HSE06 hybrid DFT gives the (110) surface of CdSbO2Cl (P21/m) (9.9 Å film) a calculated minimum direct band gap of 3.582 eV. HSE06 hybrid DFT gives the (11-20) surface of RbTlZn2Sb2 (P-3m1) (6.8 Å film) a calculated minimum direct band gap of 0.954 eV. HSE06 hybrid DFT predicts that the (100) surface of Mg2CdSe2Te (Cmc21, No. 36) (6.5-Å-thick slab) has a calculated minimum direct band gap of 3.259 eV. HSE06 hybrid DFT gives the (100) surface of Cd4AsSe2I (I-42m, No. 121) (12.4-Å-thick slab) a calculated minimum direct band gap of 1.783 eV. HISS+SOC gives the (010) surface of InAl2Sb3 (Cc, No. 9) (6.7-Å-thick slab) a calculated minimum direct band gap of 0.957 eV. HSE06 hybrid DFT predicts that the (100) surface of RbSnCl3 (rubidium tin trichloride) (P21/m, No. 11) (10.9-Å-thick slab) has a calculated minimum direct band gap of 4.330 eV. HSE06 hybrid DFT gives a two-dimensional crystal of Cu2CrSe4 (I-42m, No. 121) (3L) a calculated minimum direct band gap of 1.120 eV. HISS+SOC predicts that PbGe2F6 (C2/m, No. 12) has a calculated minimum direct band gap of 4.712 eV and a directionally averaged hole effective mass (harmonic mean) of 1.308 m₀. DFT-LDA predicts that a sheet of In2PbF4 (I4/mmm) (1 layer) has a calculated minimum direct band gap of 2.900 eV. HSE12 gives the (001) surface of Ge5Si (P21) (11.8 Å film, hydrogen-capped) a calculated minimum direct band gap of 1.830 eV. HSE06 hybrid DFT predicts that the (010) surface of HfSn2GeO8 (Immm, No. 71) (10.0-Å-thick slab) has a calculated minimum direct band gap of 2.534 eV. r2SCAN meta-GGA gives HfTiSSe3 (Pm, No. 6) (remark: doubtful: the gap is so narrow that the bands may be crossed or inverted) a calculated minimum direct band gap of 0.300 eV. HSE06 hybrid DFT predicts that Sn5S6 (C2/m, No. 12) has a calculated minimum direct band gap of 0.985 eV. HSE06 hybrid DFT gives the (11-20) surface of In3GaAs4 (P3m1, No. 156) (8.4-Å-thick slab) a calculated minimum direct band gap of 1.782 eV. In the lab, bulk In3GaAs4 (alloy, F-43m) shows a band gap of 0.57 eV (13 K, photoluminescence). HSE06 hybrid DFT predicts that In4GaP3As2 (Imm2) has a calculated minimum direct band gap of 0.989 eV. DFT (PBEsol) predicts that the (010) surface of K2AuAgO4 (Amm2, No. 38) (8.6-Å-thick slab) has a calculated minimum direct band gap of 0.794 eV. GAM gives the (10-10) surface of ScGaN2 (R-3m, No. 166) (5.4-Å-thick slab) a calculated minimum direct band gap of 0.831 eV. GW (G0W0@PBEsol) predicts that KNa2VO4 (I-42m, No. 121) has a calculated minimum direct band gap of 7.104 eV. EV93 gives the (11-20) surface of Mg2Zn3Se2Te3 (R3m) (4.3 Å film) a calculated minimum direct band gap of 2.376 eV. DFT (PBEsol) gives the (010) surface of BaSI (C2/m) (6.4 Å film) a calculated minimum direct band gap of 2.007 eV. r2SCAN meta-GGA gives the (110) surface of SrCaSi (F-43m, No. 216) (12.9-Å-thick slab) a calculated minimum direct band gap of 0.597 eV. r2SCAN+SOC gives Mg2Cd2HgTe5 (Imm2) a calculated minimum direct band gap of 1.213 eV. HSE06 hybrid DFT gives the (100) surface of BaSnNb2O8 (C2/m, No. 12) (13.5-Å-thick slab) a calculated minimum direct band gap of 3.036 eV. r2SCAN+SOC gives the (100) surface of BaInP (Pnma, No. 62) (3.8-Å-thick slab) a calculated minimum direct band gap of 0.743 eV. r2SCAN meta-GGA gives the (100) surface of RbKCaH4 (I4mm, No. 107) (8.8-Å-thick slab) a calculated minimum direct band gap of 3.743 eV. HLE16 predicts that the (11-20) surface of BaVAsO6 (P312, No. 149) (5.0-Å-thick slab) has a calculated minimum direct band gap of 2.717 eV. r2SCAN+SOC gives BiSb3Se6 (P21/m, No. 11) a calculated minimum direct band gap of 0.535 eV. HSE06 hybrid DFT gives CaAg2GeS4 (I222, No. 23) a calculated minimum direct band gap of 1.745 eV and a directionally averaged hole effective mass (harmonic mean) of 0.406 m₀. TASK gives the (110) surface of Li2CaI4 (C2/m, No. 12) (13.0-Å-thick slab) a calculated minimum direct band gap of 5.410 eV. HISS predicts that Sn2PtS5Se (Cm, No. 8) has a calculated minimum direct band gap of 2.307 eV and a directionally averaged hole effective mass (harmonic mean) of 1.044 m₀. r2SCAN meta-GGA predicts that the (010) surface of Ge3SiC (Cm, No. 8) (7.3-Å-thick slab) has a calculated minimum direct band gap of 0.545 eV. rVV10 predicts that Pt3NiO8 (R-3m) has a calculated minimum direct band gap of 0.600 eV.